DFT results

AuPd2CuSn2 in P3m1, -0.5% uniaxial strain along [1-100]
functional: r²SCAN+D3(BJ)+SOC
DOS near E$_F$ (about ±0.2 eV): 0.286 states/eV per atom
strain energy: -0.464 meV per atom
uniaxial normal stress (compression negative): -1.226 GPa

C4H10N2O4 in P212121, -1.5% biaxial strain in the (001) plane
functional: rVV10
atomic volume: 7.8 Å^3/atom
lab value: unstrained C4H10N2O4 (P212121): volume = 8.11 Å³/atom (diffraction)

Pb5Sn2Se7 in Immm, Immm order with 29% unlike pairs
functional: PET-OMAD-S (machine-learned potential)
ΔE relative to the Immm ordered structure (43% unlike pairs): 0.554 meV per atom

CeSF (cerium fluorosulfide) in P6$_3$/mmc
functional: LDA
DOS near E$_F$ (about ±0.2 eV): 3.619 states/eV per atom
near-E$_F$ spin polarization: 94.88 %
highest spin moment of any atom: 0.915 μ_B

gamma-TeO2 in P212121
functional: mBJ
average electron effective mass: 0.82 m0

CuInSiTe4 in I-4
functional: WC
remark: doubtful: it includes the strain energy of another functional's geometry
enthalpy of formation: -0.12 eV atom⁻¹

Rh$_8$AgAu in P2/m
functional: PET-OMat-S (machine-learned potential)
remark: without LO-TO splitting
highest-frequency Γ mode without LO–TO splitting: 231 cm^-1

Mg$_2$SiGeP$_2$As$_2$ in C2, C2 order with 50% unlike pairs
functional: PBEsol
ΔE relative to the C2 ordered structure (67% unlike pairs): 1.080 meV per atom

BaVI$_4$ in P2/m, spins up-up-down
functional: r²SCAN+D3(BJ)
highest spin moment of any atom: 2.566 μ_B
energy relative to the ferromagnetically initialized solution: -0.390 meV per V atom

Co$_4$PdNi in P$\bar{6}$m2
functional: LDA
remark: doubtful: it includes the strain energy of another functional's geometry
enthalpy of formation: 0.10 eV atom⁻¹

Ba$_4$NiBiO$_8$ in Cmmm, +3% uniaxial strain along [001]
functional: PBEsol
atomic volume: 15.9 Å^3/atom

Co6HfTiNbSi6 in Fmm2
functional: PET-OMat-S (machine-learned potential)
atomic volume: 13.0 Å^3/atom